Within LDA, TaMoRhCu5 in Cm (m/n superlattice, m = 2, n = 2) is found to have a N(E) within ~0.4 eV of EF of 0.797 states/eV per atom. Within PBEsol, Fe2CoNi2Ir7 in Cmmm (m/n superlattice, m = 1, n = 1) is found to have a N(E) within ~0.4 eV of EF of 1.163 states/eV per atom, a spin polarisation in the vicinity of the Fermi level of 3.24 % and a maximum site-projected spin moment of 2.379 Bohr magnetons. Within HSE06, Zr8NiPtAlGa in P422 (m/n superlattice, m = 1, n = 1) is found to have a formation enthalpy of -0.49 eV atom⁻¹. Within PET-OMat-S (machine-learned potential), La2VWN4 in Pmma (m/n superlattice, m = 2, n = 2) is found to have a volume per atom of 14.1 Å3/atom. AuZn2 in Fm-3m was studied in r2SCAN, where its formation enthalpy equals -0.16 eV atom⁻¹. CoAlSi in P4/nmm was studied in r2SCAN, where its N(E) within ~0.4 eV of EF equals 0.478 states/eV per atom. Within PBEsol, Ba2Pt2InSnGe4 in P4mm (2 + 2 superlattice) is found to have a calculated electronic band gap of 0.00 eV. Within PBEsol, rhombohedral perovskite KNbO3 is found to have a volume per atom of 12.8 Å3/atom. In the lab, KNbO3 (P4mm) shows a volume of 12.98 Å³/atom (diffraction). ordered Cs0.5Na0.5ZnAs0.5P0.5 in P4mm (m/n superlattice, m = 1, n = 1) was studied in HSE06, where its formation enthalpy equals -0.47 eV atom⁻¹. ordered TiNiSi0.5Ge0.5 in Pmc2_1 (m/n superlattice, m = 4, n = 4) was studied in PET-OMat-S (machine-learned potential), where its incompressibility equals 160 GPa. HfMn4Zn in F-43m was studied in SevenNet-l3i5 (machine-learned potential), where its volume per atom equals 13.0 Å3/atom. Within r2SCAN, SrCaAgMg in P-1 (m/n superlattice, m = 2, n = 2) is found to have a volumetric mass density of 3.294 g/cm3, an average nearest-neighbour interatomic distance of 3.017 Å, a lattice parameter a of 6.585 Å, a lattice constant b of 9.025 Å, a unit-cell parameter c of 9.326 Å and an average distance from Sr to its 7 nearest neighbors of 3.500 Å. Within HSE06, ordered NaSrZn0.5Hg0.5Bi in P-4m2 (m/n superlattice, m = 1, n = 1) is found to have a formation enthalpy of -0.56 eV atom⁻¹. Within PBEsol, FeNiCo6Al4 in Pmmm (2 + 2 superlattice) is found to have a N(E) within ~0.4 eV of EF of 0.696 states/eV per atom, a spin polarisation in the vicinity of the Fermi level of -30.01 % and a maximum site-projected spin moment of 2.717 Bohr magnetons. Ti4CN in Pmma (m/n superlattice, m = 2, n = 2) was studied in BEEF-vdW, where its calculated electronic band gap equals 0.00 eV. Within r2SCAN, TiPtIn in P6_3/mmc is found to have a calculated electronic band gap of 0.00 eV. Fe3CuBi2Sb2Te4 in Pm (m/n superlattice, m = 1, n = 1) was studied in PBEsol (remark: not the ground state), where its calculated electronic band gap equals 0.00 eV. LaNiSnGe in Cmcm was studied in revTPSS (remark: doubtful: it includes the strain energy of another functional's geometry), where its formation enthalpy equals -0.79 eV atom⁻¹. Within LDA, cubic CaSiO3 perovskite is found to have a CBM effective mass of 0.42 mₑ. InVO4 in Cmcm was studied in B3LYP, where its calculated electronic band gap equals 4.93 eV. Within PBEsol, CsKCAs2 in Cm (m/n superlattice, m = 3, n = 3) is found to have a formation enthalpy of 0.06 eV atom⁻¹. Within TPSS, SrRhNiSb2 in P4/nmm is found to have a N(E) within ~0.4 eV of EF of 0.615 states/eV per atom. MoAs2 in P6_3/mmc was studied in r2SCAN, where its formation enthalpy equals -0.20 eV atom⁻¹. Within PBEsol, ordered Ba0.5Sr0.5O2 in P-1 (m/n superlattice, m = 2, n = 2) (remark: doubtful) is found to have a reciprocal of the direction-averaged inverse hole effective mass of 3.955 mₑ.